At the GGA-PBE level, RuCuAl4 (space group P4/nmm) (under biaxial strain of -2% in the (001) plane) (remark: without LO-TO splitting) shows a highest optical phonon frequency at Γ of 327 cm-1. As measured, unstrained ZrO2 (tetragonal, P42/nmc) has a highest zone-centre phonon of 648 cm⁻¹ (powder, Raman spectroscopy). According to MACE-MPA-0 (machine-learned potential), tetragonal zirconium dioxide (+2.4% [001] uniaxial strain, lateral dimensions fixed) (remark: without LO-TO splitting) has a highest optical phonon frequency at Γ of 596 cm-1.